{"compound": "SnSb2Te4", "space_group": "R-3m", "system": "-1% uniaxial strain along [1-100]", "method": "r²SCAN", "calculated VBM–CBM gap [eV]": 0.39}
{"compound": "InGa3NAs3", "space_group": "Cm", "method": "PET-OMAD-S (machine-learned potential)", "formation energy from the elements [eV per atom]": -0.13}
{"compound": "lithium aluminum selenide", "space_group": "I-42d", "method": "PET-OMat-S+D3(BJ) (machine-learned potential)", "volume per atom [Å³/atom]": 22.5}
{"compound": "KNaCdS2", "space_group": "P2/c", "method": "MACE-MPA-0 (machine-learned potential)", "lowest ω_opt(Γ) (< 0 if imaginary) [1/cm]": -99.65}
{"compound": "Föppl-structure lithium peroxide", "system": "-1.5% uniaxial strain along [11-20]", "method": "r²SCAN", "κL perpendicular to c at 300 K [W m-1 K-1]": 8.667}
{"compound": "Bi2VSbO8", "space_group": "I-4", "system": "at 20 GPa", "method": "CHGNet 0.3.0 (machine-learned potential)", "volume per atom [Å³/atom]": 12.0}
{"compound": "Hg3Te2Cl2", "space_group": "I213", "lab value": "smallest direct gap 2.82 eV (295 K, absorption edge)", "method": "HISS+SOC", "calculated smallest direct gap [eV]": 3.128}
{"compound": "YLa", "space_group": "P-6m2", "method": "PET-OMat-S (machine-learned potential)", "c44 [GPa]": 13.96, "isotropic Poisson ratio (VRH)": 0.298, "isotropic aggregate VP [km s⁻¹]": 2.996, "vt (polycrystal) [km s⁻¹]": 1.608, "θD^el [K]": 163.1}
{"compound": "Mg3N2", "space_group": "R-3c", "system": "-1% uniaxial strain along [0001]", "method": "r²SCAN", "volume per atom [Å³/atom]": 11.8}
{"compound": "Hf3SnS8", "space_group": "P2", "method": "PET-OMAD-S (machine-learned potential)", "formation energy from the elements [eV per atom]": -1.19}
{"compound": "Zr2CuPdAl2", "space_group": "C2/m", "method": "PBEsol+DMFT", "largest lasting magnetic moment of any d shell in the paramagnetic regime [Bohr magnetons]": 0.000, "largest instantaneous d-electron local moment [Bohr magnetons]": 0.767, "quasiparticle mass renormalization": 1.003}
{"compound": "Cd4MgS4Se", "space_group": "R3m", "system": "+2.4% biaxial strain in the (11-20) plane, other dimensions held", "method": "TASK", "calculated smallest direct gap [eV]": 2.202}
{"compound": "NiAlAs", "space_group": "F-43m", "method": "r²SCAN", "remark": "without LO-TO splitting", "top zone-centre optical mode [1/cm]": 278}
{"compound": "GeSi10C", "space_group": "P3m1", "system": "-3% biaxial strain in the (0001) plane", "method": "SOGGA", "total energy per atom referenced to zero strain [meV per atom]": 22.05, "average of the two in-plane principal stresses (tension taken as positive) [GPa]": -6.333}
{"compound": "Pd4AuIn", "space_group": "C2/m", "system": "at 3 GPa", "method": "PBEsol", "remark": "without LO-TO splitting", "top zone-centre optical mode [1/cm]": 211}
{"compound": "Ta2NbV3Mn6", "space_group": "Cmmm", "system": "+2% biaxial strain in the (010) plane", "method": "r2SCAN+SOC", "calculated VBM–CBM gap [eV]": 0.00}
{"compound": "CoAl4", "space_group": "R-3m", "method": "LDA", "N(E) within ~0.2 eV of EF [states/eV per atom]": 0.522, "spin polarisation near the Fermi level [%]": -9.95, "highest spin moment of any atom [Bohr magnetons]": 0.397}
{"compound": "beryllium phosphide", "space_group": "P63/mmc", "method": "r²SCAN", "volume per atom [Å³/atom]": 13.7}
{"compound": "VFeCoGe", "space_group": "F-43m", "system": "on the lattice of VFeCoSi", "method": "SevenNet-l3i5 (machine-learned potential)", "lowest ω_opt(Γ) (< 0 if imaginary) [1/cm]": 83.82}
{"compound": "silver aluminum sulfide", "space_group": "R-3m", "method": "LDA", "remark": "doubtful: it includes the strain energy of another functional's geometry", "formation energy from the elements [eV per atom]": -0.81}
{"compound": "Pb4Hg2Se5Te", "space_group": "P-3m1", "method": "MACE-MPA-0 (machine-learned potential)", "c11 [GPa]": 51.55, "c12 [GPa]": 48.87, "c13 [GPa]": 35.48, "c33 [GPa]": 65.06, "c44 [GPa]": -8.70}
{"compound": "W5Cu", "space_group": "Cmmm", "method": "LDA", "N(E) within ~0.2 eV of EF [states/eV per atom]": 0.816}
{"compound": "MgCdZr2Zn2", "space_group": "Imma", "method": "SOGGA11", "N(E) within ~0.4 eV of EF [states/eV per atom]": 0.568, "mixing energy relative to MgZrZn and CdZrZn in the P4/nmm structure [meV per atom]": -25.76}
{"compound": "Sr2CN2F2", "space_group": "P-3m1", "system": "+1% uniaxial strain along [1-100], other dimensions held", "method": "WC", "calculated smallest direct gap [eV]": 3.812}